{"compound": "ZrB12", "space_group": "No. 225", "method": "r²SCANh", "bulk modulus K [GPa]": 243, "measured": "bulk modulus 234 GPa (from elastic constants measured at low temperature)"}
{"compound": "triclinic CuWO4", "method": "DFT-PBE", "bulk modulus K [GPa]": 76, "measured": "bulk modulus 139 GPa"}
{"compound": "B1 KI", "method": "r²SCAN+rVV10", "bulk modulus K [GPa]": 14, "measured": "bulk modulus 11.7 GPa (rocksalt, 293 K)"}
{"compound": "LaPdBi", "space_group": "No. 216", "method": "optB88-vdW", "bulk modulus K [GPa]": 73}